crystal; space group; system; experiment; functional; remark; result
Zr3N; P63/mmc; -; -; r2SCAN; -; net spin moment 0.00 μ_B/atom
MoAl8Ca3O16; P1; -; -; r2SCAN; -; "density 3.93 g/cm3; decomposition energy ΔE_d (compound minus competing phases) 104 meV atom⁻¹; cohesive energy 6.17 eV/atom"
PbB2Se4; I422; -; -; r2SCAN; -; high-frequency dielectric constant ε_∞ (r2SCAN) 8.53
Mo2Y2C3; C2/m; -; -; r2SCAN; -; bulk modulus B_0 165 GPa
SrMg2P2O8; P21/c; -; -; HSE06; -; calculated energy gap 6.56 eV
TiCdLi2O4; I-4m2; -; -; G0W0@r2SCAN (with r2SCAN's spin-orbit coupling added); -; "calculated direct bandgap E_g,dir (G0W0 with SOC) 4.03 eV; lowest direct bandgap relative to the fundamental bandgap (one-shot GW with spin-orbit interaction) 0.57 eV"
α-Al2O3; R-3c; Ni on Al's site; -; the study of a defect (r2SCAN, against HSE06's band edges); -; E_f(defect) at E_F = (E_V + E_C)/2 for the most favorable chemical potentials -0.35 eV
Cr7Mo; R-3m; (10-14)-oriented surface, spin-restricted; -; r2SCAN; -; surface energy γ 3.54 J/m²
In3RhMgPu; Pmma; -; -; r2SCAN; -; "maximum local magnetic moment 4.99 Bohr magnetons; magnetization 0.00 T; magnitude of the spin polarization at the Fermi level 0.00 %; energy by which FM order is favored over the best competing order -23 meV per magnetic atom"
Nb8Ti7ZrLa8Ba12O60; P3m1; -; -; r2SCAN; -; net spin moment 0.00 μ_B/atom
Pt2MgCaP2; P-3m1; -; -; r2SCAN; -; enthalpy of formation -0.99 eV/atom
GaNiY; Pnma; -; -; the RPA on formation and cohesion (on r2SCAN's orbitals); -; "E_f (RPA) -0.66 eV/atom; RPA cohesive energy 4.41 eV/atom"
GaBe2CuTe4; I-4; zinc-on-gallium substitution (ZnGa); -; a hydrogen-like model (on r2SCAN's band mass); a hydrogen-like estimate; "acceptor transition level of the dopant relative to the valence-band maximum 0.08 eV; distance of the deepest charge transition level from the closer band edge 0.08 eV"
Au4Ca2Ba; Immm; (112)-oriented surface; -; r2SCAN; on (112), next to Au and Ca; "dissociation barrier of adsorbed H2 (r2SCAN) 0.49 eV; dissociative adsorption barrier of gas-phase H2 (r2SCAN) 0.423 eV; transition-state energy E_TS for dissociative adsorption of H2 (r²SCAN) 0.42 eV"
IrHf3Ca24O32; Pm-3m; -; -; HSE06; -; calculated energy gap 1.96 eV
NiZr5Sb9; P4/n; (001)-oriented surface; -; PET-MAD; -; adsorption energy of intact H2 from a machine-learned potential, with geometries optimized by the same potential -0.20 eV
Al2Fe3Si3; P-1; -; volume = 12.54 Å³/atom (293 K, diffraction); the RPA on the volume (on r2SCAN's orbitals); -; V_0 (RPA) 12.39 Å³ per atom
W2Pr2O9; P21/c; -; volume = 12.95 Å³/atom (diffraction); HSE06; -; atomic volume 13.1 Å³ per atom
MoSr3N4; C2/c; -; volume = 18.70 Å³/atom (293 K, diffraction); r2SCAN; -; atomic volume 18.8 Å³ per atom
Ba2La2Se5; Cmcm; -; -; r2SCAN+rVV10; -; enthalpy of formation -2.33 eV/atom
ordered MgTe0.0625S0.9375; I-43m; -; -; r2SCANh; -; enthalpy of formation -1.63 eV/atom
BiPd6Mn; P4/mmm; -; -; r2SCAN; the magnetic order is undecided; "maximum local magnetic moment 4.25 Bohr magnetons; magnetization 0.44 T; magnitude of the spin polarization at the Fermi level 19 %; energy by which FM order is favored over the best competing order 0.0 meV per magnetic atom"
Ga2SrB2O7; Cmcm; (110)-oriented surface; -; r2SCAN; with the H2O split; E_ads (H2O, metal/metalloid ion site) -1.50 eV
YAG (Al5Y3O12); Ia-3d; -; -; r2SCAN; -; net spin moment 0.00 μ_B/atom
CaGe2O5; Pbam; -; -; r2SCANh; -; enthalpy of formation -2.29 eV/atom
Pd7B3; P63mc; -; -; r2SCAN; -; "surface energy of the easiest face's energetically favored termination at the upper limit of the B chemical potential 1.54 J/m²; work function of the most stable termination of the lowest-energy surface in the B-rich limit 4.49 eV"
LiCs2AsO4; Cmc21; hydrogen interstitial defect (H_i); -; derived from the study of a defect (r2SCAN, against HSE06's band edges), and from the study of self-trapping (r2SCAN, with the carrier's self-interaction removed); -; energy change on substituting a proton for a hole -0.85 eV
OsNd6Te2; P-62m; -; -; r2SCAN; -; "rigidity modulus 26 GPa; Young modulus 67 GPa"
Ir2MgNd2; P4/mbm; -; -; r2SCAN; 4f moments left out; net spin moment 0.00 μ_B/atom
TaZn7Ge8As12P4; P1; -; -; HSEsol; -; "density 5.36 g/cm3; decomposition energy ΔE_d (compound minus competing phases) 131 meV atom⁻¹"
Ir3Sc5; P63/mcm; (0001)-oriented surface; -; r2SCAN; -; vacuum work function 3.27 eV
GaInCu2Te4; I-4; -; GaInCu2Te4 (alloy, I-42d): band gap = 1.27 eV (film, optical absorption); HSE06; -; "calculated lowest direct bandgap 1.16 eV; calculated band gap including spin-orbit coupling 0.90 eV"